Task: estimate the DFT (PBE) result for KMnP in P4/nmm (-1.5% biaxial strain in the (001) plane) (remark: not the ground state).
Answer: cell length a 3.737 Å, cell length c 10.79 Å, ρ 2.756 g cm⁻³, average nearest-neighbor distance 2.602 Å, minimum first-shell distance around Mn 2.279 Å and maximum first-shell bond length around manganese 2.279 Å
In the lab, unstrained KMnP (P4/nmm) shows a = 4.275, c = 7.668 Å (diffraction).

Task: estimate the DFT (PBEsol) result for SnWO5 in Pm (uniaxial strain ∥ [001]: +1.2%).
Answer: cell length a 3.791 Å, unit-cell parameter b 3.782 Å, cell length c 6.811 Å, ρ 6.589 g cm⁻³, average nearest-neighbor distance 1.897 Å and minimum first-shell distance around O 1.797 Å

Task: estimate the DFT (PBEsol) result for θ-TaN (uniaxial strain ∥ [1-100]: +0.8%).
Answer: cell length a 2.942 Å, cell length c 2.870 Å, ρ 15.12 g cm⁻³, average nearest-neighbor distance 2.218 Å, minimum first-shell distance around Ta 2.218 Å and maximum first-shell bond length around tantalum 2.226 Å
Measurements on unstrained TaN (hexagonal) find a density of 13.7 g/cm³ (298 K). Measurements on unstrained TaN (δ, WC type, P-6m2) find a = 2.925, c = 2.876 Å (N-deficient, TaN0.80-TaN0.90).

Q: What does DFT (PBE) give for a sheet of BiSbSe2Te?
A: The cell length a is 4.210 Å, the average nearest-neighbor distance is 2.925 Å and the z_max − z_min of the atomic positions is 7.247 Å.

Q: What does DFT (PBEsol) give for ScBP2 in Amm2 (external pressure of 8 GPa)?
A: The cell length a is 16.73 Å, the unit-cell parameter b is 5.191 Å, the cell length c is 5.202 Å, the ρ is 3.461 g cm⁻³, the average nearest-neighbor distance is 2.018 Å and the minimum first-shell distance around B is 1.816 Å.

Q: What does DFT (r2SCAN) give for ordered Si2.5Ge0.5C2 in Imm2 (uniaxial strain ∥ [010]: -1%)?
A: The cell length a is 3.158 Å, the unit-cell parameter b is 16.27 Å, the cell length c is 4.615 Å, the ρ is 3.658 g cm⁻³, the average nearest-neighbor distance is 1.938 Å and the minimum first-shell distance around Si is 1.886 Å.

Task: estimate the DFT (PBEsol) result for Ca3NAs in Pnma (+1.5% biaxial strain in the (010) plane).
Answer: cell length a 6.746 Å, unit-cell parameter b 9.376 Å, cell length c 6.745 Å, ρ 3.256 g cm⁻³, average nearest-neighbor distance 2.522 Å and minimum first-shell distance around Ca 2.363 Å
Experiment gives Ca3NAs (Pnma) a = 6.711, b = 9.52, c = 6.716 Å (diffraction, on the paper's own axes).

Task: estimate the DFT (PBEsol) result for a freestanding sheet of GeBi2Te4.
Answer: cell length a 4.285 Å, average nearest-neighbor distance 3.002 Å and z_max − z_min of the atomic positions 10.93 Å

Task: estimate the DFT (PBE) result for Hf2TiSiO8 in Cmm2.
Answer: cell length a 6.545 Å, unit-cell parameter b 6.599 Å, cell length c 6.093 Å, ρ 7.079 g cm⁻³ and average nearest-neighbor distance 1.907 Å

Q: What does rev-vdW-DF2 give for ordered Sn0.5Ge0.5Te in Pmn21 (external pressure of 2 GPa)?
A: The cell length a is 4.248 Å, the unit-cell parameter b is 11.71 Å, the cell length c is 4.521 Å, the ρ is 6.594 g cm⁻³, the average nearest-neighbor distance is 2.877 Å and the minimum first-shell distance around Ge is 2.771 Å.

Q: What does DFT (PBE) give for a freestanding sheet of CrCl3?
A: The cell length a is 6.051 Å, the average nearest-neighbor distance is 2.357 Å and the z_max − z_min of the atomic positions is 2.672 Å.

Task: estimate the DFT (PBEsol) result for γ-AlH3 (uniaxial strain ∥ [100]: -1%).
Answer: cell length a 5.365 Å, unit-cell parameter b 7.382 Å, cell length c 5.747 Å, ρ 1.313 g cm⁻³, average nearest-neighbor distance 1.708 Å and minimum first-shell distance around H 1.681 Å
Experiment gives AlH3 (Pnnm) a = 5.381, b = 7.356, c = 5.775 Å (synchrotron X-ray powder diffraction, on the paper's own axes). Experiment gives unstrained AlH3 (R-3c) a density of 1.42 g/cm³.